Na2TaNbO6 in R-3 was studied in DFT (LDA) (remark: doubtful: it includes the strain energy of another functional's geometry), where its formation energy from the elements equals -2.93 eV/atom.
Within DFT (r2SCAN), ScAl₂GaO₆ in R3 is found to have a formation energy from the elements of -3.14 eV/atom.
GeSi₁₅ in Amm2 was studied in AM05 (remark: doubtful: it includes the strain energy of another functional's geometry), where its formation energy from the elements equals 0.01 eV/atom.
Within PET-OMAD-S (machine-learned potential), 1T-PtTe₂ (remark: doubtful: it includes the strain energy of another functional's geometry) is found to have a formation energy from the elements of -0.38 eV/atom. Experimentally, it has a formation enthalpy of -81 kJ/mol (powder, 298.15 K, calorimetry).
Within PBE+D3(BJ), Au₅Ag₆In₃ in P3m1 (remark: doubtful: it includes the strain energy of another functional's geometry) is found to have a formation energy from the elements of 0.01 eV/atom.
Within DFT-PBEsol, MoSiC₂ in P6₃mc is found to have a formation energy from the elements of 0.28 eV/atom.
Within DFT (LDA), PbHgSe₂ in P3m1 is found to have a formation energy from the elements of -0.19 eV/atom.
Within DFT-PBE, HfMoTi2O8 in Cmm2 is found to have a formation energy from the elements of -2.77 eV/atom.
Within DFT-PBE, Au₂TiMoO₆ in P4/mmm is found to have a formation energy from the elements of -1.26 eV/atom.
Within DFT-PBE, L12 Ag₃In is found to have a formation energy from the elements of -0.04 eV/atom.
Within PW91, cubic HfO₂ in Fm3̄m (remark: doubtful: it includes the strain energy of another functional's geometry) is found to have a formation energy from the elements of -3.46 eV/atom. When HfO2 (P21/c) is measured, the formation enthalpy is -1145 kJ/mol (298 K, Barin thermochemical tables).
Within DFT-PBEsol, NaGaH₄ in P4₂/nmc (remark: doubtful) is found to have a formation energy from the elements of -0.05 eV/atom.